First-principles data

rhombohedral Mg₂HgZn₂Se₅ (No. 160), +2% uniaxial strain along [11-20] by HSE06 → strain averaged over the two transverse directions -0.641 %
rhombohedral TlMnF₆ (No. 148), on the lattice of TlCoF6 by r²SCAN (remark: doubtful: the run may have ended in a false, metastable or unconverged electronic or spin state; without LO-TO splitting) → maximum zone-center phonon frequency (no LO-TO splitting) 590 cm-1
trigonal HfW₃Se₇Te (No. 156) by rVV10 → elastic stiffness c33 55.53 GPa, elastic stiffness c44 11.00 GPa, Hill-averaged Poisson ratio 0.265
tetragonal CsNa₄CuO₂Se (No. 123) by PBEsol+U → hole conductivity effective mass (directional harmonic mean) 0.564 m₀
monoclinic ZrNbAl₆ (No. 12) by PBEsol → min. optical phonon freq. at Γ (imag. as negative) 144.9 cm-1, dimensionless electron–phonon coupling λel-ph 0.171, electron mean free path at 300 K 13.90 nm
orthorhombic Sc₂InN₃ (No. 71) by HSE06 → calculated energy gap 2.26 eV
orthorhombic Sr₂Pd₂Ag (No. 71) by MACE-MPA-0 (machine-learned potential) → B0 48 GPa
orthorhombic barium aluminate (No. 40), -1% biaxial strain in the (001) plane by PBEsol → low-frequency dielectric constant 10.2
HfGeO4 (Cmmm) by PBEsol → atomic volume 11.0 Å³ per atom; vs expt.: HfGeO4 (I41/a): volume = 10.34 Å³/atom (diffraction)
monoclinic YCuSnSe₂S (No. 9), +1.2% biaxial strain in the (100) plane by PBEsol (remark: doubtful) → low-frequency dielectric constant 37.7
monoclinic ZrSiN₂O (No. 9) by MVS → me* 2.35 m₀
tetragonal Li₂SrTiO₄ (No. 121) by BEEF-vdW → min. optical phonon freq. at Γ (imag. as negative) 159.8 cm-1
scheelite-type BaMoO4 (I41/a), +1.6% uniaxial strain along [100] by PBEsol → low-frequency dielectric constant 10.2; vs expt.: unstrained BaMoO4 (I41/a): static permittivity = 9.3 (ceramic, microwave frequency)
trigonal MnNi₃Ga₂ (No. 164), -1.5% biaxial strain in the (0001) plane by SevenNet-0 (machine-learned potential) (remark: without LO-TO splitting) → maximum zone-center phonon frequency (no LO-TO splitting) 243 cm-1
AlB2-type HfB2 (P6/mmm) by PBEsol → near-Fermi-level density of states (DOS, window half-width ≈ 0.4 eV) 0.101 states/eV per atom, free-carrier plasma energy averaged over all directions 4.729 eV, basal-plane Drude plasma energy ħω_p 4.797 eV, c-axis unscreened plasma energy 4.588 eV, ⟨ρλ⟩ (orientational average) 21.62 10⁻¹⁶ Ω m², ρ0λ within the basal plane 20.94 10⁻¹⁶ Ω m²
rhombohedral ScAgSe₂ (No. 160) by r²SCAN+D3(BJ)-ATM → calculated energy gap 1.18 eV
rhombohedral Na₂RbRhCl₆ (No. 146) by HSE06 (remark: without LO-TO splitting) → maximum zone-center phonon frequency (no LO-TO splitting) 315 cm-1
orthorhombic CsBaBr₃ (No. 62) by r²SCAN → atomic volume 41.8 Å³ per atom
cubic Cs₂LiGaF₆ (No. 225) by HSE06 → calculated energy gap 8.42 eV
orthorhombic rubidium hydrosulfide (No. 63) by HSE06 → volumetric mass density 2.450 g/cm3, average nearest-neighbor distance ⟨dNN⟩ 2.005 angstrom, cell parameter a 4.981 angstrom, lattice constant b 7.362 angstrom, length of lattice vector c 8.763 angstrom, mean distance between the rubidium site and the 12 closest atoms 3.511 angstrom
Ag2CoAl3 (P4/mmm) by r²SCAN+rVV10 → atomic volume 14.4 Å³ per atom
trigonal CV₂ (No. 164), +3% uniaxial strain along [0001] by r²SCAN → min. optical phonon freq. at Γ (imag. as negative) 213.1 cm-1
orthorhombic Ga₄BSb₅ (No. 44) by PBEsol (remark: without LO-TO splitting) → maximum zone-center phonon frequency (no LO-TO splitting) 529 cm-1
Ca3Sn (Pm-3m) by PBEsol → E_form -0.49 eV/atom